DFT results

1. ordered Na₀.₇₅Li₀.₂₅I in Cmmm, no. 65: HSE06 unit-cell parameter a 9.029 angstrom, b-axis lattice constant 12.74 angstrom, lattice constant c 4.498 angstrom
2. HgGa₄Sb₄Se in R3m, no. 160, Ge substitutional on Ga (site 4 of 4), substituted fraction x = 1/16: r2SCAN unit-cell parameter a 4.358 angstrom, lattice constant c 53.27 angstrom, average distance from the impurity site to the 4 nearest atoms 2.703 angstrom, ΔV_atom/V_atom 0.895 %
3. Rb₂Cu₂TiTe₄ in C222, no. 21, Se substitutional on Te, substituted fraction x = 1/16: HSE06 unit-cell parameter a 6.186 angstrom, b-axis lattice constant 14.74 angstrom, lattice constant c 6.181 angstrom, average distance from the impurity site to the 3 nearest atoms 2.461 angstrom, ΔV_atom/V_atom -0.900 %
4. Sn₂Ge₆SeTe₇ in P1, no. 1: PBEsol unit-cell parameter a 4.200 angstrom, b-axis lattice constant 7.466 angstrom, lattice constant c 13.96 angstrom
5. Hf₂Ru₆C in Fm-3m, no. 225: r2SCAN unit-cell parameter a 7.965 angstrom
6. tetragonal SrMoO₄, Cd substitutional on Sr, substituted fraction x = 1/4: PBEsol unit-cell parameter a 5.329 angstrom, lattice constant c 11.66 angstrom, average distance from the impurity site to the 8 nearest atoms 2.470 angstrom, ΔV_atom/V_atom -3.979 %
7. Y₅Si₃ in P6₃/mcm, no. 193: r2SCAN unit-cell parameter a 8.455 angstrom, lattice constant c 6.400 angstrom [experiment: a = 8.409, c = 6.342 Å (polycrystal, powder X-ray diffraction)]
8. Ta₃ReS₆Se₂ in Cm, no. 8: r2SCAN+D3(BJ) unit-cell parameter a 6.581 angstrom, b-axis lattice constant 25.00 angstrom, lattice constant c 3.294 angstrom
9. Pd₁₃Au₃ in Amm2, no. 38, Fe substitutional on Pd (site 1 of 7), substituted fraction x = 1/26: PBEsol unit-cell parameter a 7.768 angstrom, b-axis lattice constant 7.842 angstrom, lattice constant c 7.849 angstrom, average distance from the impurity site to the 12 nearest atoms 2.720 angstrom, ΔV_atom/V_atom -0.426 %
10. Ti₆AlAs₂ in P-62m, no. 189, Cd substitutional on Al, x_Cd = 25%: r2SCAN unit-cell parameter a 6.886 angstrom, lattice constant c 3.610 angstrom, average distance from the impurity site to the 9 nearest atoms 2.683 angstrom, ΔV_atom/V_atom 0.853 %
11. Mg₂Zn₄SeTe₅ in P3m1, no. 156: r2SCAN unit-cell parameter a 4.335 angstrom, lattice constant c 21.56 angstrom
12. Ni₃AuSn₂Sb in P1, no. 1: r2SCAN unit-cell parameter a 4.041 angstrom, b-axis lattice constant 5.264 angstrom, lattice constant c 6.333 angstrom, calculated density 10.02 g/cc, average nearest-neighbor distance ⟨d_NN⟩ 2.567 angstrom, average distance from Sb to its 5 nearest neighbors 2.614 angstrom